With r2SCAN, we obtain for trigonal ScGaAl2O6 in P-3m1 (on the lattice of ScInAl2O6) (remark: doubtful) a mh* (harmonic average over directions) of 0.901 m_0. Calculations on NiAs-type VS (at 10 GPa) with r2SCAN yield a volume strain εV of -5.180 %. With r2SCAN, we obtain for orthorhombic Li2MgF4 in Cmmm a theoretical lowest direct band-gap energy E_dir of 9.028 eV. Calculations on rhombohedral CaNi4Ga3 in R-3m with MACE-MPA-0 (machine-learned potential) yield a bulk modulus B0 of 90 GPa. With PBEsol, we obtain for orthorhombic Bi2GeO5 in Cmc2_1 (+2% biaxial strain in the (100) plane, other dimensions held) a theoretical band gap of 2.22 eV. In the lab, Bi2GeO5 (orthorhombic, Cmc21) shows an optical gap of 3.35 eV (powder, nanostructure, from absorption edge near 370 nm, nanosheet microflowers, UV-vis diffuse reflectance). Calculations on orthorhombic Sc3CoAg2 in Cmmm (+2.4% biaxial strain in the (001) plane) with r2SCAN yield a maximum first-shell Sc–neighbour separation r_max of 3.518 Å and a strain component in the direction normal to (001) of -2.701 %. With r²SCAN+D3(BJ), we obtain for monoclinic In4SeS3 in Cm (remark: doubtful: it includes the strain energy of another functional's geometry) a formation energy of -0.73 eV per atom. Calculations on NiAs-type MgTe in P6_3/mmc (+4.5% biaxial strain in the (0001) plane) with HSE06 yield a mean atomic volume of 27.7 Å3/atom. Measurements on unstrained MgTe (P63mc) find a volume of 33.00 Å³/atom (diffraction). Calculations on monoclinic CoGeO2 in Cm (on the lattice of MnGeO2) with r²SCAN+rVV10 yield a net magnetization of 0.00 μB/atom. Calculations on hexagonal RuCo5Cu2 in P-6m2 (+3.38% shear strain between [11-20] and [0001]) with PBEsol+DMFT yield a maximum long-time d-shell magnetic moment in the paramagnetic phase of 0.805 μ_B, a maximum equal-time d-shell moment of 1.614 μ_B and a quasiparticle mass enhancement of 2.034. Calculations on rhombohedral InGaAl3Sb5 in R3m (+3% biaxial strain in the (0001) plane) with HSE06 yield a mean atomic volume of 31.8 Å3/atom. With PBEsol, we obtain for stannite-type Cu2CdSnSe4 (-1% uniaxial strain along [100]) a mean atomic volume of 24.0 Å3/atom. When unstrained Cu2CdSnSe4 (I-42m) is measured, the volume is 24.26 Å³/atom (diffraction).